Calculated properties

LaRu2GeSi (I4mm)
functional: HSE06
computed band gap: 0.0 eV

Hf2Zn2Sn (Cmmm)
functional: HSE06
computed band gap: 0.0 eV

In5P3AsSb (Cm), +1.5% isotropic strain within the (001) plane
functional: HSE06
computed band gap: 0.6 eV

Ca2AgO6I (R3), +4.5% uniaxial strain along [1-100], other dimensions held
functional: PBEsol
computed band gap: 1.2 eV

ScAu4 (I4/m)
functional: BEEF-vdW
computed band gap: 0.0 eV

Co2HfSi2 (I4/mmm), at 4 GPa
functional: LDA
computed band gap: 0.0 eV

Li2CdThTe4 (P2/m)
functional: CAM-B3LYP
computed band gap: 3.9 eV

TeO2 (C2), +3% isotropic strain within the (100) plane
functional: HSE06
computed band gap: 4.3 eV
experiment: unstrained TeO2 (P41212): band gap = 3.58 eV (powder, 295 K, diffuse reflectance)

CdBe4S2Se3 (Imm2), +1.5% axial strain in the [010] direction
functional: CAM-B3LYP
computed band gap: 6.1 eV

PtS2Cl6 (P-1), external pressure of 2 GPa
functional: optB88-vdW
computed band gap: 1.7 eV

K2YO6I (Fm-3m)
functional: r²SCAN+D3(BJ)-ATM
computed band gap: 3.1 eV

CaCd2Zn2Te5 (R3m), +1.5% uniaxial strain along [0001]
functional: HSE06
computed band gap: 1.5 eV

CrRh4CuGa2 (P4/mmm)
functional: r2SCAN
computed band gap: 0.0 eV

Cd5SSe4 (I4/mmm)
functional: HSEsol
computed band gap: 0.3 eV

SrHN (I4mm)
functional: HSE06
computed band gap: 3.0 eV

CaBi2HfO6 (R3), -3.6% biaxial strain in the (0001) plane
functional: QSGW
computed band gap: 5.1 eV

B3Al4P3As4 (R3m)
functional: mBEEF
computed band gap: 1.0 eV

GeS2 (P63mc)
functional: HSE06+D3(BJ)
computed band gap: 1.3 eV
experiment: GeS2 (phase not stated): band gap = 3.4 eV

AlGa3Te4 (Pm-3m)
functional: HSE06
computed band gap: 0.0 eV

GaAl2As3 (I-4m2), external pressure of 2 GPa
functional: B1WC
computed band gap: 2.1 eV

InGaN2 (R-3m), external pressure of 1.5 GPa
functional: LAK
computed band gap: 1.4 eV
experiment: In0.5Ga0.5N (alloy, wurtzite, P63mc): band gap = 1.75 eV (film, 295 K, optical absorption)

Sn3GeO8 (P-4m2), +2% isotropic strain within the (110) plane
functional: GW (G0W0 from r²SCAN)
computed band gap: 2.8 eV

HfTiZr6 (Cmmm), at the lattice parameters of HfTiNb6
functional: LDA
computed band gap: 0.0 eV

Sr4BaS5 (I4/mmm)
functional: PBEsol
computed band gap: 2.1 eV

NaAg3ZrSe4 (P-43m)
functional: HSE06
computed band gap: 2.2 eV

2H beta-CuCNS
functional: DD-r²SCANH
computed band gap: 3.8 eV
experiment: band gap = 3.6 eV

TaMnTe4 (P2/m)
functional: HSE06
computed band gap: 0.0 eV

YSeO3F (P21/m), ε = +1.5% along [100], all other strain components zero
functional: evGW0@PBEsol
computed band gap: 6.8 eV

VW2MoSi8 (Cmmm)
functional: HISS
computed band gap: 0.0 eV

Al3P2As (I-4m2), at 1 GPa
functional: TASK
computed band gap: 2.4 eV

ScGaN2 (P2/m), -1.2% isotropic strain within the (100) plane
functional: HSE06
computed band gap: 2.5 eV

Ag2WSe4 (I-42m)
functional: DD-r²SCANH
computed band gap: 1.9 eV